{"formula": "orthorhombic AlInPSb", "sg": "Pmc2₁, orthorhombic", "case": "neutral antimony-on-indium antisite, supercell size: 32 atoms, reference: pure elements", "xc": "DFT-PBEsol", "E_f [eV]": 1.4}
{"formula": "hexagonal Ni₅Pd(101̄0) slab", "sg": "P6̄2m, hexagonal", "case": "d_slab = 7.5 Å", "xc": "DFT-PBEsol", "net magnetic moment μ [μB/atom]": 0.7}
{"formula": "NaScGe2O6", "sg": "C2/c", "case": "(001) surface, 8.0 Å film", "xc": "DFT (LDA)", "E_vac − E_VBM [eV]": 5.9}
{"formula": "KBiSeTe", "sg": "R3m", "xc": "hybrid DFT (HSE06)", "computed bandgap energy [eV]": 1.7}
{"formula": "tetragonal Ba₃O₄Pd", "sg": "I4/mmm, tetragonal", "xc": "TASK", "median photon energy hν for optical transitions [eV]": 7.981}
{"formula": "AuCuInY", "case": "thin (110)-oriented layer, thickness ~10 Å, Pt replacing the outermost Au atoms", "xc": "DFT (r2SCAN)", "remark": "doubtful", "average DOS within approximately ±0.2 eV of the Fermi level [states/eV per atom]": 0.555}
{"formula": "monoclinic La₄SSeTe₂", "sg": "P2/m, monoclinic", "case": "selenium-site chlorine, on 1 of 4 sublattice sites", "xc": "DFT (r2SCAN)", "remark": "doubtful: the average over energy may be far from the value at the Fermi level itself, and can even change the other way", "average DOS within approximately ±0.4 eV of the Fermi level [states/eV per atom]": 0.543}
{"formula": "MgZn5O6", "sg": "C2/m", "xc": "hybrid DFT (HSE06)", "enthalpy of formation [eV per atom]": -1.6}
{"formula": "monoclinic Pb₄S₅Sn(010) slab", "sg": "C2/m, monoclinic", "case": "d_slab = 8.3 Å", "xc": "DFT-PBEsol", "computed bandgap energy [eV]": 1.0, "lab value": "bulk Pb0.8Sn0.2S (alloy, Pnma): band gap = 1.22 eV (295 K, diffuse reflectance)"}
{"formula": "monoclinic C₃N₅Ta₃W₅", "sg": "Pm, monoclinic", "case": "neutral vacancy on the nitrogen sublattice (site 2 of 5), supercell size: 32 atoms, reference: pure elements", "xc": "DFT-PBEsol", "E_f [eV]": 1.3}
{"formula": "cubic CrMo(110) slab", "sg": "Pm3̄m, cubic", "case": "d_slab = 12.7 Å", "xc": "MS-PBEl", "work function [eV]": 4.5}
{"formula": "tetragonal SSiY₂", "sg": "I4₁/amd, tetragonal", "case": "neutral vacancy on the sulfur sublattice, 32 atoms per supercell", "xc": "DFT (r2SCAN)", "average DOS within approximately ±0.4 eV of the Fermi level [states/eV per atom]": 0.270}
{"formula": "monoclinic O₃SrV(010) slab", "sg": "P2₁/m, monoclinic", "case": "d_slab = 7.9 Å", "xc": "DFT-PBEsol", "largest atomic spin magnetic moment [μB]": 0.793}
{"formula": "tetragonal Ir₂MnTa", "sg": "P4/mmm, tetragonal", "case": "iridium-site iron, on 1 of 16 sublattice sites", "xc": "DFT (r2SCAN)", "unit-cell parameter a [Å]": 4.049, "unit-cell edge length c [Å]": 3.626, "mean distance between the dopant and its 12 nearest neighbours [Å]": 2.762, "relative change in volume per atom [%]": -0.322}
{"formula": "orthorhombic GaInPSb(100) slab", "sg": "Pmm2, orthorhombic", "case": "d_slab = 18.9 Å", "xc": "sX-LDA", "E_vac − E_VBM [eV]": 4.8}
{"formula": "monoclinic BaCs₂I₄(010) slab", "sg": "C2/m, monoclinic", "case": "d_slab = 10.2 Å", "xc": "SG4", "remark": "doubtful: it includes the strain energy of another functional's geometry", "surface energy per unit area [J/m^2]": 0.2}